Crystal  Symmetry  Theory  Cell volume per atom [Å3/atom]  experiment
ordered In₀.₅Ga₀.₂₅Al₀.₂₅Sb  I-42m  optB86b-vdW  32.4  -
BaHgO₂  R-3m  PBEsol+D3(BJ)  22.5  BaHgO2 (P6322): volume 20.59 Å³/atom (diffraction)